Simulation summary

Calculations on GeSi2O6 (C2) with MACE-MPA-0+D3(BJ) (machine-learned potential) yield a volume of 13.0 Å³ per atom. Calculations on inverse spinel In2CdO4 (Imma) with PBEsol yield a volume of 13.8 Å³ per atom. When In2CdO4 (Fd-3m) is measured, the volume is 13.75 Å³/atom (diffraction).